Calculated properties

Q: What does PET-MAD-S 1.6 (machine-learned potential) give for Nb4CN3 [P-3m1]?
A: The cell volume per atom is 10.9 Å3/atom.

Task: estimate the PBE+D3(BJ) result for TaMoS4 [#6] (+1.2% isotropic strain within the (001) plane).
Answer: cell volume per atom 18.1 Å3/atom

Q: What does DFT-PBEsol give for pyrochlore Y2Mn2O7 (-0.75% isotropic strain within the (001) plane) (remark: doubtful)?
A: The harmonic average of the effective mass of holes over crystal directions is 1.913 m₀.

Task: estimate the PBE0@PBE result for Cs2NaLuCl6 double perovskite [#225].
Answer: calculated electronic band gap 7.40 eV

Q: What does DFT-PBEsol give for 21R-silicon carbide (+1.5% [1-100] uniaxial strain)?
A: The calculated E_g^dir is 2.785 eV.
As measured, unstrained SiC (cubic, F-43m) has a smallest direct gap of 6.0 eV (300 K).

Q: What does PET-OMat-S (machine-learned potential) give for ordered Ta0.75Nb0.25Co2 [#156]?
A: The cell volume per atom is 12.6 Å3/atom.

Task: estimate the DFT-PBE result for a sheet of Sc4Te3Se3.
Answer: conduction band minimum below the vacuum level 4.80 eV

Task: estimate the DFT (r2SCAN) result for ScTaO4 [P-4m2] (on the lattice of LuTaO4).
Answer: calculated electronic band gap 3.01 eV

Q: What does optB88-vdW give for h-boron nitride?
A: The calculated electronic band gap is 3.62 eV.
Experiment gives it a band gap of 6.0 eV (hexagonal (α-BN), approximate).

Q: What does revPBE+D3(BJ) give for Cd2SnZnO4 [Pm] (remark: doubtful: it includes the strain energy of another functional's geometry)?
A: The formation energy per atom is -1.09 eV atom⁻¹.

Task: estimate the PBE+D3(BJ) result for hafnium trisulfide [#11] (+4.5% isotropic strain within the (001) plane).
Answer: lowest zone-center optical phonon frequency (negative if imaginary) 61.78 cm^-1

Task: estimate the SevenNet-0 (machine-learned potential) result for Pr2VCrO6 [#123].
Answer: cell volume per atom 12.2 Å3/atom

Q: What does DFT-PBEsol give for tetragonal tantalum [#136]?
A: The DOS within ~0.4 eV of E_F is 0.874 states/eV per atom.

Task: estimate the HSE06@PBE result for a sheet of LaYGeI2 (-0.75% biaxial strain in its plane) (remark: doubtful).
Answer: conduction band minimum below the vacuum level 4.26 eV

Q: What does DFT-PBE give for MnSnSe3 [#146] (-1% [0001] uniaxial strain)?
A: The DOS within ~0.2 eV of E_F is 0.414 states/eV per atom, the spin polarization near the Fermi level is 12.31 %, the maximum site-projected spin moment is 3.973 Bohr magnetons, the energy relative to the unstrained structure is 0.393 meV/atom and the uniaxial stress σ (positive in tension) is -0.366 GPa.

Q: What does DFT-PBEsol give for Mg6ZnS7 [R-3m] (+2% uniaxial strain along [0001])?
A: The ⟨ε_⊥⟩ is -0.427 %.

Q: What does PET-MAD-S 1.6 (machine-learned potential) give for Hf3Ti4N7 [Immm]?
A: The formation energy per atom is -1.95 eV atom⁻¹.

Task: estimate the DFT (LDA) result for ReRu9 [#187] (-1% isotropic strain within the (0001) plane).
Answer: cell volume per atom 12.9 Å3/atom

Task: estimate the revTPSS result for Sn2GeSiO8 [Pm] (+0.75% biaxial strain in the (001) plane).
Answer: harmonic average of the effective mass of holes over crystal directions 1.484 m₀

Q: What does DFT-PBEsol give for AlB2-type TiB2 [P6/mmm] (+3.38% shear strain between [0001] and [1-100])?
A: The DOS within ~0.2 eV of E_F is 0.124 states/eV per atom, the energy relative to the unstrained structure is 8.230 meV/atom and the τ is 9.325 GPa.

Task: estimate the DFT (LDA) result for TiV [#65] (at the lattice parameters of TiNb).
Answer: electronic DOS g(E_F) 2.344 states/eV per atom, Fermi velocity averaged over the Fermi surface 2.662 10⁵ m/s and maximum site-projected spin moment 0.000 Bohr magnetons

Task: estimate the HSE06@PBE result for Pb2HfSnO6 [#25] (ε = +1.6% along [100], all other strain components zero).
Answer: calculated electronic band gap 3.49 eV

Task: estimate the DFT-PBEsol result for Cs2Sn2Cl3Br3 [P4mm] (+0.8% biaxial strain in the (110) plane).
Answer: (110) out-of-plane strain -0.705 %

Task: estimate the DFT-PBEsol result for HfZrSnS6 [#156] (at 8 GPa).
Answer: DOS within ~0.2 eV of E_F 0.450 states/eV per atom

Q: What does GLLB-SC give for ordered PbTi0.5Hf0.5O3 [#25]?
A: The calculated E_g^dir is 3.951 eV.

Task: estimate the DFT-PBEsol result for La2ScAlO6 [#148] (ε = +1% along [1-100], all other strain components zero).
Answer: mean NN distance 2.027 Å, minimum first-shell distance around La 2.385 Å and d_max from La to its first coordination shell 2.454 Å

Q: What does DFT-PBEsol give for Li4Fe3NiO8 [#166] (-3.6% biaxial (0001) strain at constant perpendicular cell length)?
A: The calculated electronic band gap is 0.00 eV.

Q: What does WC give for InBe4Au3 [#146]?
A: The DOS within ~0.2 eV of E_F is 0.228 states/eV per atom.

Q: What does DFT (LDA) give for germanium tetrabromide [#215] (+3% isotropic strain within the (001) plane)?
A: The cell volume per atom is 32.9 Å3/atom.
Experiment gives unstrained GeBr4 (P21/c) a volume of 34.68 Å³/atom (93 K, diffraction).

Q: What does DFT-PBE give for In2AlP3 [#156] (+2% isotropic strain within the (11-20) plane)?
A: The calculated electronic band gap is 0.73 eV.

Task: estimate the DFT (r2SCAN) result for Tl2CdSe2O6 [#166].
Answer: calculated E_g^dir 3.498 eV

Task: estimate the DFT-PBE result for Pb4HgSnTe6 [#164] (remark: without LO-TO splitting).
Answer: highest optical phonon frequency at Γ 121 cm^-1